Calculated properties

Compound & Space group & System & Theory & Remark & Result & observed \\
\hline
TiTaSi$_{2}$C$_{4}$ & P3m1 & - & MACE-MPA-0 (machine-learned potential) & - & elastic stiffness coefficient c$_{44}$ 57.98 GPa; Poisson's ratio (Voigt–Reuss–Hill average) 0.301; aggregate compressional wave velocity V$_{P}$ 6.957 km s⁻¹; transverse sound velocity v$_{t}$ of the polycrystalline aggregate 3.710 km s⁻¹; Debye temperature Θ$_{D}$ from the average sound velocity 536.9 K & - \\
BiSO & I4/mmm & - & DFT-PBEsol & doubtful & Poisson's ratio (Voigt–Reuss–Hill average) 0.396 & - \\
HfBaSiO₅ & C2/c, no. 15 & - & vdW-DF & - & theoretical band gap 4.19 eV & - \\
BiAu$_{4}$Sr$_{4}$Sb$_{3}$ & P-43m & - & MACE-MPA-0 (machine-learned potential) & - & polycrystalline shear modulus in the Voigt-Reuss-Hill approximation 10.43 GPa; E$_{Hill}$ 29.15 GPa; highest zone-center phonon frequency of the computed cell 134.4 cm⁻¹; ΔH$_{mix}$ relative to SrAuBi (F-43m) and SrAuSb (F-43m) 0.453 meV/atom; Poisson's ratio (Voigt–Reuss–Hill average) 0.397; aggregate compressional wave velocity V$_{P}$ 2.772 km s⁻¹ & - \\
CdAl & P-6m2 & (1,1) superlattice & PET-MAD-S 1.6 (machine-learned potential) & - & cell volume per atom 19.2 Å³ per atom & - \\
In$_{2}$Ga$_{4}$PBi$_{5}$ & P3m1 & - & DFT-PBEsol & - & cell volume per atom 31.5 Å³ per atom & - \\
Rh3Pt3Au2Zn4 & I4/mmm & - & DFT-r2SCAN & - & cell volume per atom 14.5 Å³ per atom & - \\
ZnCaAsF & P4/nmm & - & DFT-r2SCAN & - & ρ 4.781 g/cm3; average nearest-neighbor distance ⟨d$_{NN}$⟩ 2.447 angstrom; lattice parameter a 3.972 angstrom; c-axis lattice parameter 8.777 angstrom; average of the 4 shortest interatomic distances from the Ca site 2.353 angstrom & - \\
LuCsSeTe & R3m & - & rSCAN & - & theoretical direct band gap 2.052 eV & - \\
Ba3GeS2O3 & R3m & - & r²SCAN+D3(BJ) & doubtful: it includes the strain energy of another functional's geometry & formation energy per atom -2.34 eV per atom & - \\
Ruddlesden-Popper TiSr$_{2}$O$_{4}$ & I4/mmm & - & DD-r²SCANH & - & theoretical band gap 4.31 eV & band gap 3.52 eV (powder, 295 K, diffuse reflectance) \\
WNb$_{4}$CN$_{4}$ & P-6m2 & - & DFT-r2SCAN & - & lattice parameter a 2.954 angstrom; c-axis lattice parameter 14.33 angstrom; ρ 9.556 g/cm3; average nearest-neighbor distance ⟨d$_{NN}$⟩ 2.195 angstrom & - \\
AlBiF$_{6}$ & R-3 & under 12 GPa & DFT-HSE06 & without LO-TO splitting & highest Γ-point phonon frequency 626 cm⁻¹ & - \\
CoFCl & P2$_{1}$/m & - & r²SCAN+rVV10 & - & lattice parameter a 5.563 angstrom; b lattice parameter 3.350 angstrom; c-axis lattice parameter 5.718 angstrom; ρ 3.694 g/cm3; average nearest-neighbor distance ⟨d$_{NN}$⟩ 2.148 angstrom; lattice angle β of the conventional cell 107.0 deg & - \\
AlCuMg$_{4}$ & I422 & - & DFT-HSE06 & - & average DOS within approximately ±0.4 eV of the Fermi level 0.324 states/eV per atom; highest zone-center phonon frequency of the computed cell 309.6 cm⁻¹ & - \\
Ca6SSe3Te2 & C2/m & - & r²SCAN+rVV10 & doubtful: it includes the strain energy of another functional's geometry & formation energy per atom -2.20 eV per atom & - \\
In$_{4}$HgSb$_{4}$S & R3m & - & DFT-PBEsol & - & formation energy per atom -0.10 eV per atom & - \\
In$_{4}$BAs$_{2}$PSb$_{2}$ & Cm & - & HSE12s+SOC & - & theoretical band gap 0.37 eV & - \\
zinc-blende BeS & F-43m & -2% uniaxial strain along [110] & DFT (LDA) & - & E(ε) − E(0) 3.332 meV/atom; stress along the uniaxial loading direction (positive for tension) -3.714 GPa & - \\
In$_{3}$SbTe$_{2}$ & Immm & under 1 GPa & HISS+SOC & - & cell volume per atom 28.3 Å³ per atom & - \\
GaScAl & P6$_{3}$/mmc & - & DFT-HSE06 & - & average DOS within approximately ±0.2 eV of the Fermi level 0.579 states/eV per atom & - \\
ordered Si$_{1.5}$Ge$_{1.5}$N$_{4}$ & R-3m & - & MACE-MPA-0 (machine-learned potential) & - & elastic stiffness coefficient c$_{44}$ 176.6 GPa; Poisson's ratio (Voigt–Reuss–Hill average) 0.174; empirical-model Hv 31.06 GPa; aggregate compressional wave velocity V$_{P}$ 9.884 km s⁻¹; transverse sound velocity v$_{t}$ of the polycrystalline aggregate 6.210 km s⁻¹; Debye temperature Θ$_{D}$ from the average sound velocity 971.0 K & - \\
PtPdMg$_{2}$Sr$_{2}$Si$_{4}$ & C222 & - & PET-OMat-S (machine-learned potential) & - & polycrystalline shear modulus in the Voigt-Reuss-Hill approximation 46.85 GPa; E$_{Hill}$ 116.7 GPa; highest zone-center phonon frequency of the computed cell 377.9 cm⁻¹; ΔH$_{mix}$ relative to SrMgPdSi$_{2}$ (I-4m2) and SrMgPtSi$_{2}$ (I-4m2) 0.311 meV/atom; Poisson's ratio (Voigt–Reuss–Hill average) 0.246; aggregate compressional wave velocity V$_{P}$ 5.102 km s⁻¹ & - \\
HfSi$_{2}$ & P6$_{2}$22 & with the lattice vectors of VSi$_{2}$ & MACE-MPA-0 (machine-learned potential) & without LO-TO splitting & highest Γ-point phonon frequency 481 cm⁻¹ & - \\